{"formula": "Ta4ZrVN6", "sg": "P-6", "xc": "r2SCAN", "density [g/cm3]": 11.66, "average nearest-neighbor distance ⟨d_NN⟩ [Å]": 2.073, "lattice constant a [Å]": 5.192, "unit-cell parameter c [Å]": 5.793, "mean distance d_avg of the 6 nearest atoms from the Zr site [Å]": 2.229}
{"formula": "ordered Sr2ZnSb0.5As0.5Bi", "sg": "Cm", "xc": "r2SCAN", "density [g/cm3]": 5.602, "average nearest-neighbor distance ⟨d_NN⟩ [Å]": 2.855, "lattice constant a [Å]": 18.93, "b [Å]": 4.557, "unit-cell parameter c [Å]": 7.531, "β (conventional cell) [°]": 90.14}
{"formula": "WTiRu2C4", "sg": "Pmm2", "xc": "r2SCAN", "density [g/cm3]": 10.01, "average nearest-neighbor distance ⟨d_NN⟩ [Å]": 2.157, "lattice constant a [Å]": 2.773, "b [Å]": 2.873, "unit-cell parameter c [Å]": 10.04, "mean distance d_avg of the 6 nearest atoms from the Ru site [Å]": 2.171}
{"formula": "Au6Sn2Bi3Sb", "sg": "Amm2", "xc": "r2SCAN", "density [g/cm3]": 12.28, "average nearest-neighbor distance ⟨d_NN⟩ [Å]": 2.843, "lattice constant a [Å]": 5.806, "b [Å]": 5.806, "unit-cell parameter c [Å]": 17.39, "mean nearest-neighbour (NN) distance of antimony for a coordination number of 6 [Å]": 2.871}
{"formula": "CaBi2", "sg": "Cmcm", "xc": "PBEsol", "density [g/cm3]": 8.500, "average nearest-neighbor distance ⟨d_NN⟩ [Å]": 3.251, "lattice constant a [Å]": 4.715, "b [Å]": 16.84, "unit-cell parameter c [Å]": 4.507, "average distance from the Bi site to its first coordination shell [Å]": 3.317, "experiment": "a = 4.696, b = 17.081, c = 4.611 Å (orthorhombic ZrSi2 type, 300 K, powder XRD, on the paper's own axes)"}
{"formula": "chalcopyrite LISe", "xc": "r2SCAN", "density [g/cm3]": 4.411, "average nearest-neighbor distance ⟨d_NN⟩ [Å]": 2.566, "lattice constant a [Å]": 5.992, "unit-cell parameter c [Å]": 11.73, "mean distance d_avg of the 4 nearest atoms from the In site [Å]": 2.599, "experiment": "a = 5.807, c = 11.81 Å (powder); LiInSe2 (orthorhombic, Pna21): density 4.47 g/cm³"}
{"formula": "costibite CoSbS", "sg": "Pmn21", "xc": "r2SCAN", "density [g/cm3]": 6.918, "average nearest-neighbor distance ⟨d_NN⟩ [Å]": 2.350, "lattice constant a [Å]": 3.625, "b [Å]": 4.844, "unit-cell parameter c [Å]": 5.817, "mean distance d_avg of the 4 nearest atoms from the Sb site [Å]": 2.496, "experiment": "density 6.89 g/cm³ (costibite, calculated from X-ray cell), a = 3.608, b = 4.873, c = 5.852 Å (diffraction, on the paper's own axes)"}
{"formula": "ordered Cd0.75Hg0.25S0.25Se0.25Te0.5", "sg": "Amm2", "xc": "r2SCAN", "density [g/cm3]": 6.029, "average nearest-neighbor distance ⟨d_NN⟩ [Å]": 2.662, "lattice constant a [Å]": 4.467, "b [Å]": 8.928, "unit-cell parameter c [Å]": 12.49, "mean nearest-neighbour (NN) distance of mercury for a coordination number of 4 [Å]": 2.733}
{"formula": "ordered HfS0.25Se1.25Te0.5", "sg": "Pm", "xc": "r2SCAN+rVV10", "density [g/cm3]": 7.341, "average nearest-neighbor distance ⟨d_NN⟩ [Å]": 2.685, "lattice constant a [Å]": 6.398, "b [Å]": 3.696, "unit-cell parameter c [Å]": 13.35, "β (conventional cell) [°]": 90.02}
{"formula": "Y6WO12", "sg": "R-3", "xc": "HSE06", "density [g/cm3]": 5.918, "average nearest-neighbor distance ⟨d_NN⟩ [Å]": 2.087, "lattice constant a [Å]": 9.743, "unit-cell parameter c [Å]": 9.310, "mean nearest-neighbour (NN) distance of yttrium for a coordination number of 6 [Å]": 2.288, "experiment": "a = 9.751, c = 9.309 Å (diffraction); Y6WO12 (Fm-3m): density 6 g/cm³"}
{"formula": "Ca2VNi2", "sg": "C2/m", "xc": "PBEsol", "density [g/cm3]": 4.361, "average nearest-neighbor distance ⟨d_NN⟩ [Å]": 2.621, "lattice constant a [Å]": 6.538, "b [Å]": 9.224, "unit-cell parameter c [Å]": 3.922, "β (conventional cell) [°]": 126.9}
{"formula": "Co2PdAl3", "sg": "P-3m1", "xc": "r2SCAN", "density [g/cm3]": 6.772, "average nearest-neighbor distance ⟨d_NN⟩ [Å]": 2.479, "lattice constant a [Å]": 4.125, "unit-cell parameter c [Å]": 5.079, "mean nearest-neighbour (NN) distance of palladium for a coordination number of 8 [Å]": 2.557, "mean nearest-neighbour (NN) distance of cobalt for a coordination number of 8 [Å]": 2.519}
{"formula": "Zr2NbSi2", "sg": "P4/mbm", "xc": "r2SCAN", "density [g/cm3]": 6.202, "average nearest-neighbor distance ⟨d_NN⟩ [Å]": 2.594, "lattice constant a [Å]": 6.884, "unit-cell parameter c [Å]": 3.747, "mean distance d_avg of the 4 nearest atoms from the Nb site [Å]": 2.724}
{"formula": "ordered Sn2.5Si1.5C", "sg": "R3m", "xc": "PBEsol", "density [g/cm3]": 5.870, "average nearest-neighbor distance ⟨d_NN⟩ [Å]": 2.374, "lattice constant a [Å]": 3.232, "unit-cell parameter c [Å]": 65.85, "average distance from the Sn site to its first coordination shell [Å]": 2.724}
{"formula": "Cd3In2GaBi3S3", "sg": "Cm", "xc": "r2SCAN", "density [g/cm3]": 6.118, "average nearest-neighbor distance ⟨d_NN⟩ [Å]": 2.574, "lattice constant a [Å]": 7.719, "b [Å]": 13.38, "unit-cell parameter c [Å]": 7.595, "β (conventional cell) [°]": 109.7}
{"formula": "Pt3Pd2Cu", "sg": "P-3m1", "xc": "r2SCAN", "density [g/cm3]": 16.34, "average nearest-neighbor distance ⟨d_NN⟩ [Å]": 2.684, "lattice constant a [Å]": 2.744, "unit-cell parameter c [Å]": 13.43, "mean distance d_avg of the 12 nearest atoms from the Pd site [Å]": 2.773}